Computed values

Task: estimate the PBEsol result for cubic AuCo4GaS8 [F-43m, no. 216] (at 4 GPa).
Answer: calculated minimum vertical band gap 0.578 eV

Q: What does GW (G0W0@PBE) give for sellaite (MgF2)?
A: The calculated minimum vertical band gap is 11.38 eV.
Experiment gives MgF2 (P42/mnm) a band gap of 12.0 eV.

Task: estimate the GW (G0W0@PBE) result for tetragonal AlPS4 [P-42c, no. 112] (+3% biaxial strain in the (001) plane, other dimensions held).
Answer: calculated minimum vertical band gap 4.530 eV

Q: What does HSE06@PBE give for stibnite (Sb2S3) (on the lattice of Sb2Se3)?
A: The calculated minimum vertical band gap is 1.906 eV.
In experiments on unstrained Sb2S3 (Pnma), the smallest direct gap is 1.72 eV (single crystal, direct, optical absorption).

Q: What does GW (G0W0@PBE) give for orthorhombic Ti2N2O [Cmc2_1, no. 36] (-1.5% uniaxial strain along [100])?
A: The calculated minimum vertical band gap is 3.484 eV.

Q: What does HSE03 give for an atomically thin sheet of GaSe?
A: The calculated minimum vertical band gap is 2.580 eV.

Task: estimate the HSE06@PBE result for clinopyroxene MgGeO3.
Answer: calculated minimum vertical band gap 4.312 eV
In experiments on MgGeO3 (Pbca), the optical gap is 5.68 eV (polycrystal, 295 K, diffuse reflectance).

Q: What does revPBE+D3 give for an atomically thin sheet of BiInSe2Te (-0.5% biaxial strain in its plane)?
A: The calculated minimum vertical band gap is 1.231 eV.

Q: What does HSE06@PBE give for orthorhombic BaSnO2 [Pma2, no. 28]?
A: The calculated minimum vertical band gap is 2.613 eV.

Task: estimate the PBE0 result for tetragonal Ga2Al3As5 [I-4m2, no. 119] (at 6 GPa).
Answer: calculated minimum vertical band gap 2.631 eV

Task: estimate the HSEsol result for cubic perovskite CaTiO3 (+2% biaxial strain in the (001) plane, other dimensions held).
Answer: calculated minimum vertical band gap 3.702 eV
In experiments on unstrained CaTiO3 (orthorhombic perovskite, Pnma), the smallest direct gap is 3.5 eV (Gamma-Gamma, approximate).

Task: estimate the PBE result for monoclinic In3Ga3Al2N8 [Cm, no. 8] (+3% biaxial strain in the (100) plane).
Answer: calculated minimum vertical band gap 0.755 eV